* Y₂Fe₁₄B (space group P4₂/mnm): revPBE spin moment of yttrium 0.26 Bohr magnetons, spin moment of iron 2.78 Bohr magnetons, spin moment of boron 0.17 Bohr magnetons; vs measured: ordered moment 1.95 μB (for Fe, 4c site, neutron diffraction)
* α-GeSe: RPBE (remark: it relaxed far from the starting structure) high-frequency dielectric constant ε_∞ 6.26
* V₄O₇ (space group P1̄): r2SCAN+D4 longitudinal acoustic velocity (v_L) 8.38 km/s, shear sound velocity 4.31 km/s, Debye characteristic temperature 665 K; vs measured: Debye temperature 729 K
* marcasite RuP₂: BLYP enthalpy of formation -0.49 eV/atom
* RbSb (space group P2₁2₁2₁): r2SCANh V/N 43.2 A^3/atom; vs measured: volume 42.17 Å³/atom (diffraction)
* Ba₂V₂Te₂O₁₁ (space group P2₁/m): vdW-DF3-opt2 enthalpy of formation -2.34 eV/atom
* alpha-BeH₂: HSE06+D3 unit cell dimension a 3.960 Å, b 8.718 Å, length of lattice vector c 7.486 Å; vs measured: a = 4.16, b = 9.082, c = 7.707 Å (diffraction, on the paper's own axes)
* HfAg (space group P4/nmm): GGA-PBE unit cell dimension a 3.443 Å, length of lattice vector c 6.641 Å
* VMoO₅ (space group P4/n), structure optimized with r2SCAN+rVV10+U: HSE calculated E_g 3.17 eV; vs measured: optical gap 0.9 eV (direct allowed plot, lower of two edges, photoacoustic spectroscopy)
* NiCO3 (space group R-3c): AM05 (remark: in its own antiferromagnetic order) net spin moment 0.00 μB per atom
* HoFeO₃ (space group Pnma): r2SCAN+D3 unit cell dimension a 5.577 Å, b 7.546 Å, length of lattice vector c 5.218 Å; vs measured: a = 5.582, b = 7.585, c = 5.268 Å (orthorhombic perovskite, 7 K, Pnma setting, powder X-ray diffraction, on the paper's own axes)
* TbInO3 (space group P63cm): rVV10 V/N 14.7 A^3/atom; vs measured: volume 14.14 Å³/atom (273 K, diffraction)